Computed values

Experimentally, unstrained HfSiO4 (I41/amd) has a volume of 10.73 Å³/atom (diffraction). With MACE-MPA-0 (machine-learned potential), we obtain for zircon-type HfSiO4 (+1% isotropic strain within the (001) plane) a V/N of 11 A^3/atom.
Calculations on SbSeBr [P3m1, No. 156] with MACE-MPA-0+D3(BJ) (machine-learned potential) yield a V/N of 31 A^3/atom.
Experimentally, unstrained SiS2 (Ibam) has a volume of 24.96 Å³/atom (diffraction). With r2SCAN+D3(BJ), we obtain for orthorhombic SiS2 (-4.5% isotropic strain within the (010) plane) a V/N of 23 A^3/atom.
With GGA-PBEsol, we obtain for InSc2YC [P4/mmm, No. 123] a V/N of 20 A^3/atom.
Calculations on TiMg2O4 [Imma, No. 74] with r²SCAN yield a V/N of 11 A^3/atom.
With DFT-LDA, we obtain for AuAgNa2Se2 [P-6m2, No. 187] a V/N of 21 A^3/atom.
Calculations on CdB2C8N8 [P-3m1, No. 164] with rev-vdW-DF2 yield a V/N of 16 A^3/atom.
Calculations on Zn2Pb3STe4 [R3m, No. 160] with PET-MAD-S 1.6 (machine-learned potential) yield a V/N of 31 A^3/atom.
With r²SCAN, we obtain for NiRu3 [Pmm2, No. 25] (+1.5% isotropic strain within the (001) plane) a V/N of 13 A^3/atom.
With r²SCAN, we obtain for FeTaSb [P63mc, No. 186] a V/N of 17 A^3/atom.
With r²SCAN, we obtain for YMgAsO [P4/nmm] a V/N of 18 A^3/atom.
Calculations on ordered Ga0.625Al0.375Bi [R3m, No. 160] with r²SCAN yield a V/N of 32 A^3/atom.
With GGA-PBEsol, we obtain for W2MoCo3 [Pmm2] (-2.4% biaxial strain in the (010) plane) a V/N of 13 A^3/atom.
Calculations on InLuSr2Te4 [P2/m, No. 10] (2 GPa) with r²SCAN yield a V/N of 33 A^3/atom.
With HSE, we obtain for Mo3W2Nb3 [Immm, No. 71] (-2% isotropic strain within the (001) plane) a V/N of 16 A^3/atom.
With EAM (force field), we obtain for ZrTa2Fe3 [P4/mmm] (-1.2% biaxial strain in the (001) plane) a V/N of 14 A^3/atom.